Calculated properties

At the PBE+U level, Mn1 O10 V4 (C2/m) shows an atomic volume of 12.2 Å^3/atom.
In experiments on GaAs (F-43m), the volume is 22.59 Å³/atom (diffraction). According to SCAN, wurtzite GaAs (P63mc) has an atomic volume of 22.8 Å^3/atom.
At the CHGNet 0.3.0 (machine-learned potential) level, Pd1 Pt3 (Cmmm) (+0.5% uniaxial strain along [100]) shows an atomic volume of 15.6 Å^3/atom.
According to PET-OMat-S (machine-learned potential), N7 Nb6 Ta1 (R-3) (at 6 GPa) has an atomic volume of 10.8 Å^3/atom.
At the AM05 level, Hf1 N3 Nb2 (P-3m1) shows an atomic volume of 10.7 Å^3/atom.
At the PBEsol level, double perovskite Ba2ScNbO6 (Fm-3m) (-1.6% biaxial strain in the (001) plane) shows an atomic volume of 13.4 Å^3/atom.
According to PET-OMAD-S (machine-learned potential), Al1 As2 Ga1 (C222) has an atomic volume of 22.8 Å^3/atom.
As measured, CuAlO2 (P63/mmc) at ambient pressure has a volume of 9.99 Å³/atom (diffraction). According to rigid-ion Morse (force field), 2H-CuAlO2 (P63/mmc) (at 4 GPa) has an atomic volume of 9.6 Å^3/atom.
At the PBE level, Mg1 Ni2 Y2 (P4/mbm) shows an atomic volume of 20.2 Å^3/atom.
At the PET-MAD-S 1.6 (machine-learned potential) level, Cl1 Cu1 In1 P1 (P2/m) (at 3 GPa) shows an atomic volume of 18.9 Å^3/atom.
When SnTe (Fm-3m) is measured, the volume is 31.11 Å³/atom (diffraction). At the PBE level, rocksalt SnTe (Fm-3m) shows an atomic volume of 32.8 Å^3/atom.
According to PBE+D3(BJ), W4Se3Te5 (Pm) (+1.5% biaxial strain in the (001) plane) has an atomic volume of 23.4 Å^3/atom.
At the PBE+U level, Fe1 O3 Sc1 (Cc) shows an atomic volume of 11.4 Å^3/atom.
At the LDA level, Ge2 Si1 (Pmn21) (-4.5% uniaxial strain along [001]) shows an atomic volume of 20.9 Å^3/atom.
According to PBEsol, C1 N6 Si1 W8 (Fmm2) (-1% uniaxial strain along [100]) has an atomic volume of 10.7 Å^3/atom.
At the PET-OMat-S (machine-learned potential) level, Mo1 Nb1 Si8 Ti2 Zr4 (Cm) (-2.4% uniaxial strain along [010]) shows an atomic volume of 16.2 Å^3/atom.